Computed values

ordered Sc<sub>0.25</sub>Al<sub>0.75</sub>N (P3m1, No. 156), biaxially strained by -1% in the (0001) plane
functional: PET-MAD-S 1.6 (machine-learned potential)
average lattice thermal conductivity at 300 K: 94.94 W/mK
lattice thermal conductivity κ<sub>⊥</sub> (normal to c) at 300 K: 121.4 W/mK
c-axis lattice thermal conductivity at 300 K: 41.94 W/mK
direction-averaged lattice contribution to the thermal conductivity at 300 K with every element isotopically pure: 95.01 W/mK

Ge2SiN4 (Imma), -0.75% biaxial strain in the (001) plane
functional: PET-OMAD-S (machine-learned potential)
average lattice thermal conductivity at 300 K: 60.76 W/mK
direction-averaged lattice contribution to the thermal conductivity at 300 K with every element isotopically pure: 66.16 W/mK

ordered InP<sub>0.25</sub>Sb<sub>0.75</sub> (P-4m2, No. 115)
functional: GGA-PBEsol
remark: doubtful: two programs disagree under PBEsol
average lattice thermal conductivity at 300 K: 8.416 W/mK
lattice thermal conductivity κ<sub>⊥</sub> (normal to c) at 300 K: 9.088 W/mK
c-axis lattice thermal conductivity at 300 K: 7.072 W/mK
direction-averaged lattice contribution to the thermal conductivity at 300 K with every element isotopically pure: 8.455 W/mK

MgTe (Pmmn)
functional: PET-OMat-S (machine-learned potential)
average lattice thermal conductivity at 300 K: 3.014 W/mK
direction-averaged lattice contribution to the thermal conductivity at 300 K with every element isotopically pure: 3.085 W/mK

BeNaP (P4/nmm, No. 129)
functional: r²SCAN
average lattice thermal conductivity at 300 K: 10.50 W/mK
lattice thermal conductivity κ<sub>⊥</sub> (normal to c) at 300 K: 13.43 W/mK
c-axis lattice thermal conductivity at 300 K: 4.630 W/mK
direction-averaged lattice contribution to the thermal conductivity at 300 K with every element isotopically pure: 10.50 W/mK

BeCN<sub>2</sub> (I-42d, No. 122), at 6 GPa
functional: PET-OMat-S (machine-learned potential)
average lattice thermal conductivity at 300 K: 24.25 W/mK
lattice thermal conductivity κ<sub>⊥</sub> (normal to c) at 300 K: 19.95 W/mK
c-axis lattice thermal conductivity at 300 K: 32.84 W/mK
direction-averaged lattice contribution to the thermal conductivity at 300 K with every element isotopically pure: 24.29 W/mK

ordered In<sub>0.5</sub>Ga<sub>0.25</sub>Al<sub>0.25</sub>P (R3m, No. 160)
functional: PET-OMAD-S+D3(BJ) (machine-learned potential)
average lattice thermal conductivity at 300 K: 28.37 W/mK
lattice thermal conductivity κ<sub>⊥</sub> (normal to c) at 300 K: 32.49 W/mK
direction-averaged lattice contribution to the thermal conductivity at 300 K with every element isotopically pure: 28.68 W/mK

Cu3TaTe4 (P-43m)
functional: PET-OMat-S (machine-learned potential)
average lattice thermal conductivity at 300 K: 3.696 W/mK
direction-averaged lattice contribution to the thermal conductivity at 300 K with every element isotopically pure: 3.736 W/mK

CoSb3 (Im-3), at 1 GPa
functional: PET-MAD-S 1.6 (machine-learned potential)
average lattice thermal conductivity at 300 K: 12.21 W/mK
direction-averaged lattice contribution to the thermal conductivity at 300 K with every element isotopically pure: 12.34 W/mK
expt.: CoSb3 (Im-3) at ambient pressure: thermal conductivity 10.3 W/(m K) (300 K, approximate)

Ge<sub>2</sub>HfO<sub>8</sub>Sn (Imm2, No. 44)
functional: GGA-PBEsol
remark: doubtful: two programs disagree under PBEsol
average lattice thermal conductivity at 300 K: 8.086 W/mK
direction-averaged lattice contribution to the thermal conductivity at 300 K with every element isotopically pure: 8.172 W/mK

ordered In<sub>0.5</sub>Al<sub>0.5</sub>As<sub>0.5</sub>Sb<sub>0.5</sub> (P-4m2, No. 115)
functional: PET-MAD-S 1.6 (machine-learned potential)
average lattice thermal conductivity at 300 K: 12.25 W/mK
lattice thermal conductivity κ<sub>⊥</sub> (normal to c) at 300 K: 14.17 W/mK
c-axis lattice thermal conductivity at 300 K: 8.400 W/mK
direction-averaged lattice contribution to the thermal conductivity at 300 K with every element isotopically pure: 12.34 W/mK

NiAs-type magnesium selenide, biaxially strained by +0.75% in the (0001) plane
functional: PET-OMAD-S+D3(BJ) (machine-learned potential)
average lattice thermal conductivity at 300 K: 5.925 W/mK
lattice thermal conductivity κ<sub>⊥</sub> (normal to c) at 300 K: 5.228 W/mK
c-axis lattice thermal conductivity at 300 K: 7.321 W/mK
direction-averaged lattice contribution to the thermal conductivity at 300 K with every element isotopically pure: 6.121 W/mK

GeO<sub>4</sub>Ti (I-4m2, No. 119), (1,1) superlattice
functional: r²SCAN
remark: doubtful: two programs disagree under PBEsol
average lattice thermal conductivity at 300 K: 22.83 W/mK
c-axis lattice thermal conductivity at 300 K: 17.78 W/mK
direction-averaged lattice contribution to the thermal conductivity at 300 K with every element isotopically pure: 23.25 W/mK

scheelite strontium tungstate (I4<sub>1</sub>/a, No. 88)
functional: PET-OMat-S (machine-learned potential)
average lattice thermal conductivity at 300 K: 2.000 W/mK
lattice thermal conductivity κ<sub>⊥</sub> (normal to c) at 300 K: 2.095 W/mK
c-axis lattice thermal conductivity at 300 K: 1.812 W/mK
direction-averaged lattice contribution to the thermal conductivity at 300 K with every element isotopically pure: 2.011 W/mK
expt.: thermal conductivity 3 W/(m K) (single crystal, 298 K), thermal conductivity 3.133 W/(m K) (in the basal plane, 303.15 K, laser flash diffusivity with DSC specific heat), thermal conductivity 2.95 W/(m K) (along c, at 303 K, by the laser flash method, on a single crystal)

Ga2AlP3 (P63mc)
functional: PET-OMat-S (machine-learned potential)
average lattice thermal conductivity at 300 K: 49.25 W/mK
lattice thermal conductivity κ<sub>⊥</sub> (normal to c) at 300 K: 53.67 W/mK
c-axis lattice thermal conductivity at 300 K: 40.43 W/mK
direction-averaged lattice contribution to the thermal conductivity at 300 K with every element isotopically pure: 50.59 W/mK

Al2SbAs (P-4m2), 2 + 2 superlattice
functional: r²SCAN
average lattice thermal conductivity at 300 K: 38.40 W/mK
lattice thermal conductivity κ<sub>⊥</sub> (normal to c) at 300 K: 42.97 W/mK
c-axis lattice thermal conductivity at 300 K: 29.26 W/mK
direction-averaged lattice contribution to the thermal conductivity at 300 K with every element isotopically pure: 39.16 W/mK

In3Al2Sb5 (I-4m2)
functional: PET-OMat-S (machine-learned potential)
average lattice thermal conductivity at 300 K: 8.602 W/mK
lattice thermal conductivity κ<sub>⊥</sub> (normal to c) at 300 K: 9.949 W/mK
direction-averaged lattice contribution to the thermal conductivity at 300 K with every element isotopically pure: 8.650 W/mK

LiRuSiTa (F-43m, No. 216)
functional: r²SCAN
average lattice thermal conductivity at 300 K: 27.84 W/mK
direction-averaged lattice contribution to the thermal conductivity at 300 K with every element isotopically pure: 28.68 W/mK

ordered NaMgAs<sub>0.5</sub>Sb<sub>0.5</sub> (P4mm, No. 99)
functional: PET-MAD-S 1.6 (machine-learned potential)
remark: doubtful
average lattice thermal conductivity at 300 K: 1.628 W/mK
lattice thermal conductivity κ<sub>⊥</sub> (normal to c) at 300 K: 1.927 W/mK
c-axis lattice thermal conductivity at 300 K: 1.028 W/mK
direction-averaged lattice contribution to the thermal conductivity at 300 K with every element isotopically pure: 1.656 W/mK

In2GaP3 (I-4m2), -2.25% biaxial strain in the (001) plane
functional: PET-OMAD-S (machine-learned potential)
average lattice thermal conductivity at 300 K: 33.73 W/mK
lattice thermal conductivity κ<sub>⊥</sub> (normal to c) at 300 K: 36.82 W/mK
direction-averaged lattice contribution to the thermal conductivity at 300 K with every element isotopically pure: 34.35 W/mK

CuPS (Pnma, No. 62)
functional: PET-MAD-S 1.6 (machine-learned potential)
average lattice thermal conductivity at 300 K: 9.098 W/mK
direction-averaged lattice contribution to the thermal conductivity at 300 K with every element isotopically pure: 9.164 W/mK

TlAsTe2 (R3m)
functional: GGA-PBEsol
remark: doubtful
average lattice thermal conductivity at 300 K: 0.906 W/mK
lattice thermal conductivity κ<sub>⊥</sub> (normal to c) at 300 K: 1.004 W/mK
c-axis lattice thermal conductivity at 300 K: 0.709 W/mK
direction-averaged lattice contribution to the thermal conductivity at 300 K with every element isotopically pure: 0.907 W/mK

AlB<sub>2</sub>N<sub>3</sub> (I-4m2, No. 119), biaxially strained by -0.5% in the (001) plane
functional: PET-OMat-S (machine-learned potential)
average lattice thermal conductivity at 300 K: 170.7 W/mK
lattice thermal conductivity κ<sub>⊥</sub> (normal to c) at 300 K: 198.3 W/mK
direction-averaged lattice contribution to the thermal conductivity at 300 K with every element isotopically pure: 182.3 W/mK

ordered Mg<sub>0.25</sub>Cd<sub>0.75</sub>S (R3m, No. 160)
functional: PET-MAD-S 1.6 (machine-learned potential)
average lattice thermal conductivity at 300 K: 8.462 W/mK
lattice thermal conductivity κ<sub>⊥</sub> (normal to c) at 300 K: 9.886 W/mK
direction-averaged lattice contribution to the thermal conductivity at 300 K with every element isotopically pure: 8.747 W/mK